Computed values

Task: estimate the PBEsol result for SrCO3 (R3m) (-1% uniaxial strain along [1-100]).
Answer: calculated bandgap energy 4.4 eV

Q: What does LDA give for BaSrPF (P4/nmm)?
A: The hole effective mass (harmonic mean over directions) is 1.175 m₀.

Q: What does PET-OMat-S (machine-learned potential) give for YAu3P (P4mm)?
A: The bulk elastic modulus is 85 GPa.

Q: What does SCAN give for Au2Cu (I4/mmm)?
A: The cell volume per atom is 15 Å^3/atom.

Task: estimate the PET-MAD-S 1.6 (machine-learned potential) result for ordered Mg0.5Zn0.5Cl2 (I-4).
Answer: mixing energy relative to ZnCl2 and MgCl2 in the I-42d structure 3.523 meV per atom

Q: What does PET-OMat-S (machine-learned potential) give for CsPbCl3 (Cmcm)?
A: The cell volume per atom is 36 Å^3/atom.
Measurements on CsPbCl3 (Pm-3m) find a volume of 35.22 Å³/atom (diffraction).

Q: What does BEEF-vdW give for Co2NiAl3 (C2/m) ((001)-plane biaxial strain: -3%)?
A: The DOS near EF (about ±0.2 eV) is 0.447 states/eV per atom, the energy relative to the unstrained structure is 18.04 meV per atom and the direction-averaged in-plane stress σip (positive for tension) is -8.068 GPa.

Task: estimate the HSE12s result for B2 ScRu (Pm-3m).
Answer: calculated bandgap energy 0.0 eV